Calculated properties

WC gives trigonal Cs3Sb2Br9 (P-3m1) (-1% uniaxial strain along [1-100]) a calculated energy gap of 1.96 eV. In experiments on unstrained Cs3Sb2Br9 (layered vacancy-ordered perovskite, P-3m1), the optical gap is 2.31 eV (powder, UV-vis reflectance).
WC gives Cu1 S1 (No. 131) (+0.8% uniaxial strain along [100]) a density of electronic states g(E) within roughly 0.2 eV on either side of the Fermi level of 0.378 states/eV per atom and a mean Fermi velocity ⟨vF⟩ of 6.440 10⁵ m/s.
DFT (PBE) predicts that Ge1 N8 Si4 Zr1 (No. 6) (+2% uniaxial strain along [001]) has a cell volume per atom of 12.1 Å3/atom.
DFT (r2SCAN) predicts that Hf1 O4 Zr1 (No. 11) (remark: without LO-TO splitting) has a highest optical phonon frequency at Γ of 957 cm^-1.
DFT (r2SCAN) gives Co1 Fe3 Ni8 (No. 10) (+1.5% uniaxial strain along [001]) a magnetization M of 1.40 Bohr magnetons per atom.
PBEsol+D3(BJ) gives Cu1 Ge1 In2 O6 (No. 187) a highest spin moment of any atom of 0.598 μ_B.
r²SCAN0 predicts that O4 Pb1 Sn3 (No. 8) has a calculated smallest direct gap of 3.157 eV.
SCAN gives 3C-SiC (F-43m) (-2% biaxial strain in the (001) plane) (remark: without LO-TO splitting) a highest optical phonon frequency at Γ of 820 cm^-1. In the lab, unstrained SiC (3C (zinc blende), F-43m) shows a highest zone-centre phonon of 797.5 cm⁻¹ (292 K, FTIR reflectance).